DFT results

Compound & Symmetry & Case & observed & Functional & Remark & Result \\
\hline
hexagonal MnWN$_{2}$ & P6$_{3}$/mmc & - & - & rVV10 & - & mean density of states in a window of roughly ±0.4 eV centred on E$_{F}$ 0.450 states/eV per atom; spin polarization near E$_{F}$ -5.09 %; maximum atom-resolved spin moment 2.276 μ_B \\
monoclinic ordered Al$_{0.5}$In$_{0.5}$B$_{4}$P$_{3}$Sb$_{2}$ & Pm & - & - & DFT-LDA & doubtful: it includes the strain energy of another functional's geometry & ΔE$_{f}$ 0.1 eV atom⁻¹ \\
hexagonal Rb$_{2}$NaP & P6$_{3}$/mmc & neutral vacant P site (Va$_{\mathrm{P}}$), cell size N$_{atoms}$ = 32 & - & HSE06 hybrid DFT & doubtful & total spin moment m$_{s}$ of the cell 0.500 μ_B; maximum atom-resolved spin moment 0.008 μ_B \\
orthorhombic HfNb$_{2}$Sb & Cmcm & (001) surface, slab thickness = 5.3 Å & - & HISS & - & calculated E$_{gap}$ 0.0 eV \\
cubic Cr$_{2}$FeAl & F$\bar{4}$3m & - & - & SevenNet-0 (machine-learned potential) & - & atomic volume 12 Å³/atom \\
rhombohedral K$_{2}$TlAsCl$_{6}$ & R3 & neutral Tl self-interstitial (Tl$_{\mathrm{i}}$), cell size N$_{atoms}$ = 30 & - & HSE06 hybrid DFT & doubtful: the run may have ended in a false, metastable or unconverged electronic or spin state & calculated largest energy gap near the Fermi level 2.171 eV; calculated ε(lowest unoccupied) − ε(highest occupied) 0.548 eV \\
monoclinic copper(II) sulfate & P2$_{1}$/m & two-dimensional crystal, 3-layer-thick film & - & HSE06+D3(BJ) & not the ground state & electron affinity 5.6 eV \\
PtPd3P & C2/m & - & - & N12 & - & mean density of states in a window of roughly ±0.4 eV centred on E$_{F}$ 0.474 states/eV per atom \\
trigonal Co$_{2}$Al$_{3}$ & P$\bar{3}$m1 & - & - & r2SCAN meta-GGA & - & calculated E$_{gap}$ 0.0 eV \\
Ge2SnSiO8 & Imm2 & - & - & MACE-MPA-0 (machine-learned potential) & - & Debye characteristic temperature from elastic data 702.0 K \\
hexagonal Y$_{6}$GaBi$_{2}$ & P$\bar{6}$2m & neutral Ga self-interstitial (Ga$_{\mathrm{i}}$), 27-atom cell, chemical potentials of the pure elements & - & r2SCAN meta-GGA & - & E$_{form}$ -0.4 eV \\
La2Au4Ag3 & - & (001) film, about 7 Å thick (on the ordered crystal's own axes), with Pt for the outermost Au & - & DFT (PBEsol) & doubtful & mean density of states in a window of roughly ±0.2 eV centred on E$_{F}$ 0.517 states/eV per atom \\
rhombohedral scandium(III) selenide & R$\bar{3}$ & neutral vacant Sc site (Va$_{\mathrm{Sc}}$) (site 2 of 3), 40-atom supercell, Sc-rich conditions & - & DFT-LDA & doubtful: it includes the strain energy of another functional's geometry & E$_{form}$ 7.2 eV \\
Mn3Sn & P63/mmc & - & ordered moment 3 μB (for Mn, by neutron diffraction) & DFT-LDA & - & mean density of states in a window of roughly ±0.2 eV centred on E$_{F}$ 1.502 states/eV per atom; spin polarization near E$_{F}$ 60.33 %; maximum atom-resolved spin moment 1.354 μ_B \\
orthorhombic ZrCoGe & Pnma & (001) surface, slab thickness = 10.7 Å & - & DFT (PBEsol) & - & electron work function 3.6 eV \\
BaGeAs2 & I-42d & (110) surface, 7.9 Å film & - & DFT (PBEsol) & - & valence band maximum below the vacuum level 4.2 eV \\
BaCaZn & - & thin (100)-oriented layer, film thickness ~14 Å, plane indexed on the ordered lattice, Cd replacing the outermost Ca atoms & - & DFT (PBEsol) & - & ⟨d$_{NN}$⟩ 3.129 Å; out-of-plane distance between the outermost atoms 11.62 Å; nearest-neighbour separation between a substitutional atom and the host film 2.785 Å \\
tetragonal MgZr$_{2}$In & P4/mmm & - & - & DFT (PBEsol) & - & atomic volume 21 Å³/atom \\
tetragonal LiAgCl$_{2}$ & P$\bar{4}$m2 & neutral vacant Cl site (Va$_{\mathrm{Cl}}$), 32-atom cell, chemical potentials of the pure elements & - & r2SCAN meta-GGA & - & E$_{form}$ 3.5 eV \\
tetragonal Y$_{2}$IrSi$_{2}$ & P4/mbm & (100) surface, slab thickness = 9.7 Å & - & HISS+SOC & - & mean density of states in a window of roughly ±0.2 eV centred on E$_{F}$ 0.479 states/eV per atom \\
CuIn2PSe2 & I-4m2 & (100) surface, 10.3 Å film & - & HSE06 hybrid DFT & - & calculated minimum direct band gap 0.549 eV \\
orthorhombic Mg$_{2}$Zn$_{5}$O$_{7}$ & Imm2 & Al-for-Zn substitution (Al$_{\mathrm{Zn}}$) (site 1 of 3), substituted fraction x = 1/10 & - & r2SCAN meta-GGA & - & a-axis length 3.226 Å; b 22.53 Å; lattice parameter c 4.546 Å; doped-site bond distance d$_{avg}$, averaged over the 4 nearest neighbours 1.796 Å; change in average atomic volume -0.021 % \\
hexagonal Zr$_{6}$RuSn$_{2}$ & P$\bar{6}$2m & neutral vacant Sn site (Va$_{\mathrm{Sn}}$), 27-atom cell, chemical potentials of the pure elements & - & PET-OMAD-S (machine-learned potential) & - & E$_{form}$ 3.5 eV \\
trigonal ditantalum nitride & P$\bar{3}$1m & Ba-for-Ta substitution (Ba$_{\mathrm{Ta}}$), substituted fraction x = 1/18 & - & r2SCAN meta-GGA & - & mean density of states in a window of roughly ±0.4 eV centred on E$_{F}$ 0.340 states/eV per atom \\
orthorhombic PtAg & Pmmn & - & - & DFT (PBEsol) & - & a-axis length 2.779 Å; b 4.701 Å; lattice parameter c 4.830 Å \\
trigonal Y$_{3}$PdIn$_{5}$ & P31m & neutral vacant In site (Va$_{\mathrm{In}}$) (12-fold site), cell size N$_{atoms}$ = 27 & - & DFT-LDA & - & mean density of states in a window of roughly ±0.4 eV centred on E$_{F}$ 0.433 states/eV per atom \\
hexagonal YZrB$_{4}$ & P6/mmm & - & - & r2SCAN meta-GGA & - & atomic volume 11 Å³/atom \\
ZrRu2SiGe & I4mm & - & - & HISS & - & atomic volume 16 Å³/atom \\
6R-tantalum disulfide & - & Ge-for-S substitution (Ge$_{\mathrm{S}}$) (site 3 of 4), substituted fraction x = 1/16 & - & vdW-DF-C09 & doubtful: it includes the strain energy of another functional's geometry & energy of substitution 3.4 eV \\
monoclinic lutetium tantalate & P2$_{1}$/c & neutral vacant Lu site (Va$_{\mathrm{Lu}}$), cell size N$_{atoms}$ = 48 & - & HSE06 hybrid DFT & - & mean radial shift ⟨Δr⟩ of the defect's first neighbours (negative if inward) 0.136 Å; maximum host-atom displacement Δr$_{max}$ 0.281 Å \\
orthorhombic K$_{3}$AuBr$_{2}$ & Immm & - & - & r2SCAN meta-GGA & - & atomic volume 36 Å³/atom \\
Ag2HgSnS3Te & Cm & (010) surface, 16.3 Å film & - & HSE06 hybrid DFT & - & valence band maximum below the vacuum level 6.5 eV \\